Simulation summary

zinc-blende GaSb [F-43m]
functional: PET-OMAD-S (machine-learned potential)
Vickers hardness (empirical estimate): 3.937 GPa
longitudinal speed of sound in a polycrystal: 3.852 km/s
transverse speed of sound in a polycrystal: 2.162 km/s
elastic Debye temperature: 234.5 K
measured: Vickers hardness = 3.9 GPa, longitudinal speed of sound = 4.26 km/s (298 K), transverse speed of sound = 2.52 km/s, Debye temperature = 266 K (zincblende, 300 K)

zinc blende GaAs [F-43m]
functional: DFT-PBE
Vickers hardness (empirical estimate): 6.149 GPa
longitudinal speed of sound in a polycrystal: 4.769 km/s
transverse speed of sound in a polycrystal: 2.835 km/s
elastic Debye temperature: 325.3 K
measured: microindentation hardness = 7.5 GPa, longitudinal speed of sound = 5.2 km/s (293 K), transverse speed of sound = 3.35 km/s (single crystal, 300 K, piezoelectrically active shear mode), Debye temperature = 344 K (0 K)

zinc blende AlP
functional: PBE+D3(BJ)
Vickers hardness (empirical estimate): 7.094 GPa
longitudinal speed of sound in a polycrystal: 7.990 km/s
transverse speed of sound in a polycrystal: 4.453 km/s
elastic Debye temperature: 541.1 K
measured: Knoop hardness = 500 kgf/mm², or 4.9 GPa (zincblende), Debye temperature = 687 K (300 K)

cubic GaP
functional: GFN1-xTB (tight binding)
Vickers hardness (empirical estimate): 5.935 GPa
longitudinal speed of sound in a polycrystal: 5.710 km/s
transverse speed of sound in a polycrystal: 3.254 km/s
elastic Debye temperature: 381.3 K
measured: Knoop hardness = 945 kgf/mm², or 9.27 GPa (zincblende), longitudinal speed of sound = 6.32 km/s (298 K), transverse speed of sound = 3.75 km/s, Debye temperature = 460 K (zincblende, 300 K)